DFT results

crystal & symmetry & case & method & remark & calculated largest spacing between adjacent energy levels near the Fermi level [eV] & calculated HOMO-LUMO gap [eV] & measured \\
\hline
CuGaSSe & No. 24 & zinc-on-gallium substitution ($\mathrm{Zn_{Ga}}$), 1 in 8 & PBE & - & 0.395 & 0.000 & undoped CuGaSSe (I-42d): band gap = 2.08 eV (experimental value quoted from Samanta) \\
ordered MoSe$_{1.5}$Te$_{0.5}$ & No. 156 & - & HSE06 & - & 1.161 & 1.161 & MoSe1.5Te0.5 (alloy, P63/mmc): optical gap = 1.42 eV (1 layer, photoluminescence peak) \\
Zn3Al2SnO8 & Cm & neutral O vacancy (site 8 of 8), 28-atom cell & PBE0@PBE & - & 3.140 & 3.140 & - \\
ordered Cd$_{0.4}$Zn$_{0.6}$S & No. 8 & neutral zinc vacancy defect ($\mathrm{Vac_{Zn}}$) (site 1 of 3), 30-atom cell & PBEsol+D3(BJ) & doubtful: the moment doesn't fit the electron count, so bands are partly filled on this k-mesh & 1.349 & 0.000 & - \\